## indium niobate (Pnc2)
rMS-RPBEl results
volume: 12.5 Å³/atom
lab value: InNbO4 (P2/c): volume = 11.96 Å³/atom (diffraction)

## zinc silicon nitride (R-3m), +0.5% strain applied along the [11-20] axis
PBEsol results
volume: 8.6 Å³/atom

## GaAlIn2B2N6 (P1)
PBEsol results
volume: 11.1 Å³/atom

## TiSc2GeO7 (Cm)
r2SCAN results
volume: 12.9 Å³/atom

## AuK2Br4 (P4/mmm)
MACE-MPA-0 (machine-learned potential) results
volume: 36.9 Å³/atom

## Ag3AuCa (I4mm)
PET-OMat-S (machine-learned potential) results
volume: 22.2 Å³/atom

## CoHf2N (Cmcm), -1.6% strain applied along the [010] axis
HSE06 results
volume: 13.7 Å³/atom

## ScCo2BSi (Fmm2)
PBEsol results
volume: 11.4 Å³/atom